r²SCAN predicts that β-Si₃N₄ in P6₃/m, No. 176 ((0001) biaxial strain, ε = -0.8%) (remark: without LO-TO splitting) has a highest-frequency Γ mode without LO–TO splitting of 1083 1/cm. Experiment gives unstrained Si3N4 (P63/m) a highest zone-centre phonon of 1047 cm⁻¹ (Raman).
GGA-PBE predicts that Ga₂BAs₃ in Imm2, No. 44 ((010)-plane biaxial strain: -3%, cell clamped out of plane) (remark: without LO-TO splitting) has a highest-frequency Γ mode without LO–TO splitting of 618 1/cm.
PET-MAD-S 1.6 (machine-learned potential) gives Cs₂RbInF₆ in Fm3̄m, No. 225 (remark: without LO-TO splitting) a highest-frequency Γ mode without LO–TO splitting of 504 1/cm.
PET-OMAD-S+D3(BJ) (machine-learned potential) gives InS in P6₃/mmc, No. 194 (at the lattice parameters of InSe) (remark: without LO-TO splitting) a highest-frequency Γ mode without LO–TO splitting of 271 1/cm. Experiment gives unstrained InS (Pnnm) a highest zone-centre phonon of 317.6 cm⁻¹ (single crystal, 300 K, Raman scattering).
GGA-PBEsol predicts that ordered PbTe₀.₇₅Se₀.₂₅ in Pm3̄m, No. 221 (remark: without LO-TO splitting) has a highest-frequency Γ mode without LO–TO splitting of 90 1/cm.
EAM (force field) predicts that Al2Cu in I4/mmm (at 6 GPa) (remark: without LO-TO splitting) has a highest-frequency Γ mode without LO–TO splitting of 338 1/cm.
PET-OMat-S (machine-learned potential) predicts that MnFe₃B₄ in Pm, No. 6 (remark: without LO-TO splitting) has a highest-frequency Γ mode without LO–TO splitting of 756 1/cm.
GGA-PBE predicts that MgGeO₃ in C2/m, No. 12 (remark: without LO-TO splitting) has a highest-frequency Γ mode without LO–TO splitting of 808 1/cm. As measured, MgGeO3 (R-3) has a highest zone-centre phonon of 719 cm⁻¹ (powder, 293 K, Raman spectroscopy).
GGA-PBE gives Cd₂AuAg in Fm3̄m, No. 225 (remark: without LO-TO splitting) a highest-frequency Γ mode without LO–TO splitting of 119 1/cm.
MACE-MPA-0 (machine-learned potential) gives Hf₂CoPd₃Si₄ in C222, No. 21 (remark: without LO-TO splitting) a highest-frequency Γ mode without LO–TO splitting of 492 1/cm.
MACE-MPA-0 (machine-learned potential) predicts that ZrS2 in P42/nmc (remark: without LO-TO splitting) has a highest-frequency Γ mode without LO–TO splitting of 328 1/cm. As measured, ZrS2 (1T trigonal, P-3m1) has a highest zone-centre phonon of 334 cm⁻¹ (300 K, micro-Raman spectroscopy).
rev-vdW-DF2 gives rock-salt VC in Fm-3m (remark: without LO-TO splitting) a highest-frequency Γ mode without LO–TO splitting of 547 1/cm.
PET-MAD-S 1.6+D3(BJ) (machine-learned potential) gives In2Ga3As5 in C2 (remark: without LO-TO splitting) a highest-frequency Γ mode without LO–TO splitting of 254 1/cm. In the lab, In0.4Ga0.6As (alloy, F-43m) shows a highest zone-centre phonon of 260 cm⁻¹ (far-infrared reflectivity).
PET-OMat-S (machine-learned potential) predicts that ThGa₂ in P6/mmm, No. 191 ((0001) biaxial strain, ε = +0.75%) (remark: without LO-TO splitting) has a highest-frequency Γ mode without LO–TO splitting of 246 1/cm.
PET-OMat-S (machine-learned potential) predicts that Al₃SbAs₂ in P3m1, No. 156 (shear strain of +6.75% between the [112̄0] and [11̄00] directions) (remark: without LO-TO splitting) has a highest-frequency Γ mode without LO–TO splitting of 352 1/cm.
GGA-PBEsol gives Ta2MoHg in Fm-3m (at 12 GPa) (remark: without LO-TO splitting) a highest-frequency Γ mode without LO–TO splitting of 207 1/cm.
GGA-PBE predicts that SiO2 in I41/amd (remark: without LO-TO splitting) has a highest-frequency Γ mode without LO–TO splitting of 895 1/cm. In experiments on SiO2 (P42/mnm), the highest zone-centre phonon is 966.2 cm⁻¹ (Raman).
GGA-PBE predicts that TaP in I4₁md, No. 109 (shear strain of +2.25% between the [100] and [001] directions) (remark: without LO-TO splitting) has a highest-frequency Γ mode without LO–TO splitting of 404 1/cm. When unstrained TaP (I41md) is measured, the highest zone-centre phonon is 411 cm⁻¹ (single crystal, Raman at room temperature).
MACE-MPA-0 (machine-learned potential) gives PbMo₅Ge₆ in P3m1, No. 156 (remark: without LO-TO splitting) a highest-frequency Γ mode without LO–TO splitting of 199 1/cm.
MACE-MPA-0 (machine-learned potential) gives ordered Mg₀.₄Zn₀.₆O in Cm, No. 8 (remark: without LO-TO splitting) a highest-frequency Γ mode without LO–TO splitting of 539 1/cm.
GGA-PBEsol predicts that wurtzite InN ((101̄0)-plane biaxial strain: +1.5%, cell clamped out of plane) (remark: without LO-TO splitting) has a highest-frequency Γ mode without LO–TO splitting of 537 1/cm. Experimentally, InN (F-43m) has a highest zone-centre phonon of 457 cm⁻¹ (film, Raman scattering).
GGA-PBEsol predicts that a freestanding sheet of ordered Mo₀.₅W₀.₅S₂ (biaxial strain ε∥ = +3%) (remark: without LO-TO splitting) has a highest-frequency Γ mode without LO–TO splitting of 445 1/cm.
rVV10 gives HgBeS2 in P-6m2 (remark: without LO-TO splitting) a highest-frequency Γ mode without LO–TO splitting of 708 1/cm.
GGA-PBEsol gives CaBrCl in P2/m (-1.2% biaxial strain in the (001) plane) (remark: without LO-TO splitting) a highest-frequency Γ mode without LO–TO splitting of 234 1/cm.
r²SCAN predicts that CuAu-I-type GaAs₀.₅Sb₀.₅ ((001) biaxial strain, ε = +3%) (remark: without LO-TO splitting) has a highest-frequency Γ mode without LO–TO splitting of 232 1/cm.
PET-OMat-S (machine-learned potential) gives InAgTe₂ in P4̄2₁m, No. 113 (remark: without LO-TO splitting) a highest-frequency Γ mode without LO–TO splitting of 133 1/cm. Experiment gives InAgTe2 (I-42d) a highest zone-centre phonon of 168 cm⁻¹ (far-infrared reflectivity).
MACE-MPA-0 (machine-learned potential) predicts that MoOs₂Al in Fm3̄m, No. 225 (remark: without LO-TO splitting) has a highest-frequency Γ mode without LO–TO splitting of 258 1/cm.
MACE-MPA-0 (machine-learned potential) gives ordered InP₀.₅Sb₀.₅ in R3m, No. 160 (remark: without LO-TO splitting) a highest-frequency Γ mode without LO–TO splitting of 277 1/cm.
PET-MAD-S 1.6 (machine-learned potential) gives Ti₂WC₂Si in P6₃mc, No. 186 (remark: without LO-TO splitting) a highest-frequency Γ mode without LO–TO splitting of 649 1/cm.
PET-OMAD-S (machine-learned potential) gives Ta₂O₅ in Cmmm, No. 65 ((001)-plane biaxial strain: +1.6%, cell clamped out of plane) (remark: without LO-TO splitting) a highest-frequency Γ mode without LO–TO splitting of 765 1/cm.
DFT-LDA predicts that Zn₂PH in P6̄m2, No. 187 (remark: without LO-TO splitting) has a highest-frequency Γ mode without LO–TO splitting of 645 1/cm.
MACE-MPA-0+D3(BJ) (machine-learned potential) predicts that HfZr2SnO8 in C222 (remark: without LO-TO splitting) has a highest-frequency Γ mode without LO–TO splitting of 721 1/cm.